Computed values

With DFT-LDA, we obtain for InGa3TeSe3 (P3m1) a calculated Eg of 0.18 eV.
Calculations on Cs2PdF6 (Fm-3m) (+2% uniaxial strain along [111]) with HSE06@PBE yield a calculated Eg of 4.50 eV.
With DFT (PBEsol), we obtain for Al2 N7 Sc5 (C2/m) a calculated Eg of 0.27 eV.
Calculations on Ge1 Hf2 O8 Sn1 (Cmmm) (+0.5% (001) biaxial strain) with HSE06@PBE yield a calculated Eg of 3.77 eV.
Calculations on Cl1 K1 O3 (R3m) with r2SCAN meta-GGA yield a calculated Eg of 5.75 eV. When Cl1 K1 O3 (P21/m) is measured, the band gap is 8.0 eV (reflection and photoemission yield spectra).
With AM05, we obtain for NaCl-type BaSe a calculated Eg of 1.94 eV. Measurements on it find a band gap of 3.58 eV.
With DFT-LDA, we obtain for WMoO6 (P4cc) a calculated Eg of 0.74 eV.
Calculations on Ca1 Cd2 F8 Zn1 (Immm) with DFT (PBE) yield a calculated Eg of 3.49 eV.